DFT results

hafnium nitride bromide in Pmmn, at 4 GPa by PBE+D3(BJ) => a-axis lattice constant 3.517 angstrom, unit-cell edge length b 4.076 angstrom, c-axis lattice parameter 8.035 angstrom, volumetric mass density 7.855 g/cc, average distance from each atom to its closest neighbor 2.302 angstrom, minimum first-shell distance around Hf 2.106 angstrom; vs lab value: HfNBr (Pmmn): a = 3.561, b = 4.117, c = 8.644 Å (diffraction, on the paper's own axes)
rock-salt GeS in Fm-3m by DFT-PBEsol => a-axis lattice constant 5.337 angstrom, volumetric mass density 4.574 g/cc, average distance from each atom to its closest neighbor 2.669 angstrom; vs lab value: GeS (amorphous): density 3.31 g/cm³ (red-brown form, specific gravity)
titanium dioxide(B), +1.2% uniaxial strain along [010] by DFT-PBE => a-axis lattice constant 12.23 angstrom, unit-cell edge length b 3.805 angstrom, c-axis lattice parameter 6.605 angstrom, volumetric mass density 3.607 g/cc, average distance from each atom to its closest neighbor 1.870 angstrom, minimum first-shell distance around O 1.777 angstrom; vs lab value: TiO2 (C2/m): a = 12.179, b = 3.741, c = 6.525 Å (powder, diffraction, on the paper's own axes); unstrained TiO2 (TiO2(B), monoclinic, C2/m): density 3.73 g/cm³
cubic lanthanum aluminate by DFT-PBE => a-axis lattice constant 3.811 angstrom, volumetric mass density 6.418 g/cc, average distance from each atom to its closest neighbor 2.063 angstrom, shortest interatomic distance involving Al 1.905 angstrom; vs lab value: a = 3.791 Å (cubic perovskite); LaAlO3 (rhombohedral perovskite, R-3c): density 6.51 g/cm³